According to PBEsol, wurtzite aluminum nitride ((11-20) in-plane biaxial strain of -2.4%) has an atomic volume of 10.2 Å³/atom. As measured, unstrained AlN (P63mc) has a volume of 10.43 Å³/atom (diffraction). According to r2SCAN, Zn5S3SeTe in R3m (+3% biaxial strain in the (10-10) plane, other dimensions held) has a lowest optical-branch frequency at the BZ center (negative for an imaginary mode) of 38.65 1/cm. According to HISS, tetragonal TaPt6Sn in P4/mmm, #123 has a lowest optical-branch frequency at the BZ center (negative for an imaginary mode) of 67.71 1/cm. At the vdW-DF2 level, orthorhombic Cd4MnSe2Te3 in Imm2, #44 (remark: not the ground state) shows a net magnetic moment μ of 0.50 μB/atom. At the r²SCAN+rVV10 level, orthorhombic In2Ga2As2PSb in Cmm2, #35 (remark: doubtful: it includes the strain energy of another functional's geometry) shows an alloy formation enthalpy from the Cmm2 parent compounds In2Ga2P3Sb and In2Ga2As3Sb of 2.525 meV atom⁻¹. According to r2SCAN, TiPt5P in P4/mmm has a lattice parameter a of 3.933 Å, a unit-cell edge length c of 6.877 Å, a ρ_calc of 16.46 g/cm3 and a mean nearest-neighbour (NN) spacing of 2.546 Å. At the GW (G0W0 from PBE) level, BaSr3O3 in R3m shows a calculated band-gap energy of 0.71 eV. According to r²SCAN+rVV10+SOC, trigonal ZrSnPt3Se10 in P3m1, #156 has an electronic density of states near the Fermi level (within about 0.4 eV) of 0.136 states/eV per atom. According to PBEsol, HfZr3Ir4As4 in P-43m has an atomic volume of 18.8 Å³/atom. According to HSE06, tetragonal Ru2FePd5 in I4/mmm, #139 (remark: not the ground state) has an electronic density of states near the Fermi level (within about 0.2 eV) of 0.459 states/eV per atom, a spin polarization near the Fermi level of -50.85 % and a largest single-site spin moment (m_max) of 3.820 μB. According to HSE06, tetragonal Ta3W2Mo in P4/mmm, #123 (remark: without LO-TO splitting) has a highest phonon wavenumber at q = 0 (without LO–TO splitting) of 229 1/cm. At the PET-OMAD-S (machine-learned potential) level, BeAg2IBr3 in Cm shows an E_f of -0.65 eV/atom. According to r2SCAN, tetragonal VWTaO6 in P42nm, #102 (remark: not the ground state) has an atomic volume of 11.2 Å³/atom. At the r²SCAN+rVV10 level, tetragonal iron diantimonide (FeSb2) in I4/mcm, #140 shows a net magnetic moment μ of 0.87 μB/atom. According to HSE06, monoclinic CaN6 in P21/m, #11 (remark: doubtful: two programs disagree under PBEsol) has an E_f of -0.03 eV/atom. Experimentally, CaN6 (Fddd) has a formation enthalpy of 3.5 kcal/mol, or 0.0217 eV/atom (298 K). According to r²SCAN+rVV10, orthorhombic MgCd2Se2Te in Imm2, #44 has an E_f of -0.85 eV/atom.